Computed values

r2SCAN+SOC gives LiZnAuSn in F-43m (at 1.5 GPa) a volume of 17.0 Å3/atom.
PET-OMat-S (machine-learned potential) gives HgMnS₂ in P4̄m2, No. 115 (remark: not the ground state) a volume of 24.3 Å3/atom.
MACE-MPA-0+D3(BJ) (machine-learned potential) predicts that AgNbS₃ in R3c, No. 161 has a volume of 19.7 Å3/atom.
PBEsol gives O₈ScTa₂Y in P2, No. 3 (-1% uniaxial deformation along [010]) a volume of 12.0 Å3/atom.
PBEsol gives CNb₂S MAX phase a volume of 13.3 Å3/atom.
EAM (force field) gives Al₅W in P6₃22, No. 182 a volume of 16.9 Å3/atom.
LDA gives HfPtSi in F4̄3m, No. 216 a volume of 18.0 Å3/atom. As measured, HfPtSi (Pnma) has a volume of 15.91 Å³/atom (diffraction).
PBE predicts that HfN₃Ti₂ in I4/mmm, No. 139 ((001) plane strained biaxially by +1.5%) has a volume of 10.7 Å3/atom.
PBEsol predicts that IKPTi in R3m, No. 160 has a volume of 25.9 Å3/atom.
PBE gives HfO₈SiZr₂ in Cmmm, No. 65 a volume of 11.7 Å3/atom.
PBEsol gives Co₃Fe₂Ni₃ in Fmmm, No. 69 (-3% uniaxial deformation along [010]) a volume of 10.5 Å3/atom.
PBE predicts that CoNiSi₄ in R3̄m, No. 166 (+1.5% uniaxial deformation along [112̄0]) has a volume of 13.1 Å3/atom.
r2SCAN predicts that PtPdSi2 in P21/m (-3% biaxial strain in the (010) plane) has a volume of 14.5 Å3/atom.
rev-vdW-DF2 predicts that NbS₃Se₃Sn₂ in P3m1, No. 156 ((0001) plane strained biaxially by -1.5%) has a volume of 23.1 Å3/atom.
PBEsol gives BiNi₂SbY₂ in R3m, No. 160 a volume of 21.1 Å3/atom.
vdW-DF-cx gives wurtzite BrLi in P6₃mc, No. 186 a volume of 26.0 Å3/atom. Experiment gives BrLi (Fm-3m) a volume of 20.81 Å³/atom (diffraction).
LDA predicts that AlB₃N₄ in Pmm2, No. 25 (at p = 1 GPa) has a volume of 9.4 Å3/atom.
PET-MAD-S 1.6 (machine-learned potential) gives tetragonal ClOY a volume of 17.1 Å3/atom. As measured, it has a volume of 16.75 Å³/atom (diffraction).
PBE gives HfNbO₄ in P4̄m2, No. 115 ((001) plane strained biaxially by -2%) a volume of 10.7 Å3/atom.
PBE gives KNb₂O₆Sc in P4/mmm, No. 123 a volume of 12.8 Å3/atom.
GFN1-xTB (tight binding) gives rock-salt InP in Fm3̄m, No. 225 a volume of 20.1 Å3/atom. As measured, InP (F-43m) has a volume of 25.27 Å³/atom (diffraction).
GFN1-xTB (tight binding) gives AlAs₆Ga₅ in Cm, No. 8 a volume of 23.7 Å3/atom.
PBE gives WN in P63/mmc (-1.5% biaxial strain in the (0001) plane) a volume of 10.0 Å3/atom. Experiment gives unstrained WN (P-6m2) a volume of 10.23 Å³/atom (diffraction).
PBEsol predicts that Al₅AsP₄ in I4̄, No. 82 has a volume of 20.9 Å3/atom.
r2SCAN predicts that Hg3Al2S6 in R3 has a volume of 24.5 Å3/atom.
PET-OMAD-S (machine-learned potential) predicts that AgAuGa₄ in Pmn2₁, No. 31 ((010) plane strained biaxially by +0.8%) (remark: doubtful: it relaxed to a cell whose proportions differ from the given one's by over 8%) has a volume of 17.5 Å3/atom.
PET-OMat-S+D3(BJ) (machine-learned potential) gives CLYC (Cl₆Cs₂LiY) (at p = 3 GPa) a volume of 25.7 Å3/atom. Experimentally, Cl6Cs2LiY (Fm-3m) at ambient pressure has a volume of 28.82 Å³/atom (diffraction).
optB88-vdW gives PS₃Sn in C2/m, No. 12 a volume of 25.9 Å3/atom. In experiments on PS3Sn (P21/c), the volume is 22.66 Å³/atom (diffraction).
PBEsol predicts that AlF₄Tl in C2/c, No. 15 has a volume of 13.6 Å3/atom. Experimentally, AlF4Tl (P4/mmm) has a volume of 14.36 Å³/atom (diffraction).
MACE-MPA-0 (machine-learned potential) gives Al₃La₂O₉Sc in P3̄m1, No. 164 a volume of 10.6 Å3/atom.
r2SCAN gives CuRb₅Se₃ in P6̄2m, No. 189 ((112̄0) plane strained biaxially by +3%) a volume of 41.3 Å3/atom.
r2SCAN predicts that Pt₃Si₈Ta₅ in Pm, No. 6 ((001) plane strained biaxially by +1.5%) has a volume of 15.3 Å3/atom.